PBEsol+DMFT at 600 K run on Ba2CrO4 [Pnma, no. 62], double counting: following, kelvin: 600 finished: relative spectral weight of the magnetic ions at the poorer edge of that gap = 68 %
DFT-PBE run on Ta [Pm-3n], no spin finished: heat of formation = 0.0 eV/atom
DFT (r2SCAN) run on WC [P63/mmc], no spin finished: V/N = 10 Å3/atom [experiment: WC (P-6m2): volume 10.38 Å³/atom (diffraction)]
hybrid DFT (HSE06) run on Ca2GaTaO6 [R-3, no. 148] finished: heat of formation = -2.8 eV/atom
hybrid DFT (HSE06) run on CuCdPS4 [P-42c, no. 112] finished: calculated smallest direct gap = 3.29 eV
DFT (r2SCAN) run on K3PdH5 [P4/mbm, no. 127] finished: heat of formation = -0.3 eV/atom
TASK run on BaAl(BO3)F2 [P-62c] finished: excess of the minimum direct energy gap over Eg (DFT, TASK functional) = 0.17 eV
r2SCAN+rVV10 run on AgI-IV finished: theoretical density = 6.27 g/cc, energy of cohesion = 2.58 eV/atom [experiment: AgI (iodargyrite, P63mc): density 5.5 g/cm³; AgI (phase not stated): cohesive energy 109 kcal/mol]
r2SCAN+rVV10 run on Rb3CuS2 [R-3c, no. 167] finished: V/N = 34 Å3/atom
DFT (r2SCAN) run on K2MnCrO4 [I-4, no. 82] finished: total magnetic moment per atom = 0.4 μB/atom
r2SCAN+U run on Na2FeTeO6 [P1] (remark: the magnetic order is undecided) finished: maximum local magnetic moment = 3.41 μB, magnetization = 0.38 T, energy change from FM to the most stable non-FM ordering = 0.0 meV per magnetic atom
hybrid DFT (HSE06) run on antifluorite Na2Te finished: calculated electronic band gap = 2.9 eV